Ca2AgCu2 (C2/c); PBEsol; enthalpy of formation: -0.2 eV/atom
Mo$_{5}$S$_{3}$Se$_{7}$ (Cm), sheet, 2-layer slab; r²SCAN+D3(BJ) (remark: doubtful); valence band maximum below the vacuum level: 5.5 eV
ZrTa$_{2}$N$_{4}$ (Cmcm), neutral nitrogen monovacancy (VN) (next to 2 Ta and 2 Zr), 42-atom cell, μ$_{i}$ = μ$_{i}$(pure element); PBEsol; defect formation enthalpy ΔH$_{f}$: 2.8 eV
V3RhAu (I4mm); HSE06; electronic DOS in a window of about ±0.4 eV centered on the Fermi energy: 0.518 states/eV per atom
chalcopyrite magnesium silicon arsenide, yttrium-on-magnesium substitution (YMg), 1 in every 16 substituted; optB88-vdW (remark: doubtful: it includes the strain energy of another functional's geometry); substitutional energy: 0.6 eV
Ta$_{2}$NbC$_{3}$ (P$\bar{3}$m1), (10$\bar{1}$0) face, 8.2 Å slab; PBEsol; E$_{surf}$: 3.7 J m⁻²
La$_{6}$GeTe$_{5}$ (C2/m), (010) face, 20.2 Å slab; HSE03; calculated E$_{gap}$: 0.0 eV
GeS (germanium(II) sulfide) (P6$_{3}$mc), sheet, 1 layer thick; r²SCAN+rVV10 (remark: doubtful); electron affinity: 3.9 eV; vs experiment: GeS (Pnma): electron affinity 4.11 eV (photoemission ionisation energy minus band gap)